How well do first-principles methods describe C9H9CuNO2S (P-1)?

Volume. Calculations give 9.63 Å³/atom with r²SCAN+rVV10. In the lab it is 9.96 Å³/atom (120 K, diffraction).